| formula | space group | case | observed | method | volume [Å³/atom] |
|---|---|---|---|---|---|
| SrBeSbH | P3m1 | -3% uniaxial strain along [0001] | - | PET-MAD-S 1.6 (machine-learned potential) | 18.8 |
| PdPtMgSi | #216 | - | - | HSEsol | 14.1 |
| Al7P4SbAs2 | P1 | - | - | DFT-PBEsol | 22.2 |
| YAcRb₂Te₄ | #10 | - | - | r²SCAN+SOC | 40.8 |
| Cu₂Ni | #139 | - | - | DFT-r2SCAN | 11.0 |
| strontium tungstate | #36 | - | - | DFT-PBEsol | 13.4 |
| Cd₃Hg₂S₄Se | #160 | +2% biaxial strain in the (0001) plane | - | DFT-PBEsol | 26.2 |
| B19 TiPd | Pmma | +1.2% biaxial strain in the (100) plane | unstrained TiPd (Pm-3m): volume 16.08 Å³/atom (diffraction) | DFT-HSE06 | 15.6 |